Simulation summary

Compound & Symmetry & experiment & Functional & Remark & Formation enthalpy [eV atom⁻¹] \\
\hline
Ge4SSeTe2 & R3m & - & PBEsol & - & 0.01 \\
MgCd3S2Se2 & R3m & - & PET-OMat-S (machine-learned potential) & - & -0.80 \\
Mo2VC & P6_3/mmc & - & SCAN+rVV10 & doubtful: it includes the strain energy of another functional's geometry & 0.06 \\
Ba3MgO & Pm-3m & - & WC & doubtful: it includes the strain energy of another functional's geometry & -1.04 \\
In3TiAl2Sb6 & Pmm2 & - & SevenNet-0 (machine-learned potential) & - & -0.08 \\
Ga2PSb & C2/m & - & RPA@r2SCAN & doubtful: it includes the strain energy of another functional's geometry & -0.01 \\
Na5NCl2 & R-3m & - & HSE06 & doubtful: it includes the strain energy of another functional's geometry & -0.79 \\
CdSiN2 & I-4m2 & - & PBEsol & - & 0.46 \\
In2AlAs2Sb & Cm & - & vdW-DF-cx & doubtful: it includes the strain energy of another functional's geometry & -0.20 \\
chromium diboride & R-3m & CrB2 (P6/mmm): formation enthalpy = -119.4 kJ/mol (298 K, solute-solvent drop calorimetry) & RPA@r2SCAN & - & -0.37 \\
VRuP & F-43m & - & RPA@r2SCAN & - & -0.47 \\
Hf3TiBi2P2 & P3m1 & - & HSE06 & - & -0.92 \\
Cu3In2Te2 & R-3m & - & AM05 & doubtful: it includes the strain energy of another functional's geometry & 0.02 \\
Hf2ZrSe4Te2 & P3m1 & - & PBEsol & doubtful: it includes the strain energy of another functional's geometry & -1.14 \\
SrCaGa & P4/nmm & - & HSE06 & - & -0.27 \\
Mg2CdSe2Te & Cmc2_1 & - & optB86b-vdW & - & -0.93 \\
LaAu2Si2 & I4/mmm & - & MACE-MPA-0 (machine-learned potential) & - & -0.66 \\
W3Ta & Pm-3n & - & MACE-MPA-0 (machine-learned potential) & - & 0.11 \\
Ti3InAl2 & P4/mmm & - & vdW-DF3-opt1 & doubtful: it includes the strain energy of another functional's geometry & -0.34 \\
HfTiRuN3 & I4mm & - & MACE-MPA-0 (machine-learned potential) & - & -1.07 \\
CaRuRhAs2 & I-4m2 & - & r²SCAN & - & -0.81 \\
CuGa3P2Se2 & P-4m2 & - & PBEsol & - & -0.43 \\
half-Heusler ScAuSn & F-43m & - & MS2 & - & -0.87 \\
CdY3N & Pmmm & - & r2SCAN+SOC & - & -0.89 \\